First-principles data

Formula & Space group & Case & Theory & Remark & top zone-centre optical mode [cm⁻¹] & experimental value \\
\hline
MgS & F-43m & - & DFT-r2SCAN & without LO-TO splitting & 337 & MgS (Fm-3m): highest zone-centre phonon = 240 cm⁻¹ (infrared spectroscopy) \\
InGaAlP₃ & P3m1 & - & SevenNet-l3i5 (machine-learned potential) & without LO-TO splitting & 394 & - \\
Ir₃CuAl₁₂ & Pmm2 & - & PET-OMat-S (machine-learned potential) & without LO-TO splitting & 433 & - \\
Co10Pt5Ni & Pm & - & PET-OMat-S (machine-learned potential) & without LO-TO splitting & 255 & - \\
aluminium phosphate & I-4 & - & DFT (LDA) & without LO-TO splitting & 1089 & - \\
titanium monosilicide & Cmmm & - & PET-MAD-S 1.6 (machine-learned potential) & without LO-TO splitting & 365 & - \\
cadmium selenide & - & nanosheet & DFT-PBEsol & without LO-TO splitting & 160 & - \\
α-Ti & P63/mmc & -2.4% biaxial strain in the (0001) plane & DFT-PBE & without LO-TO splitting & 194 & - \\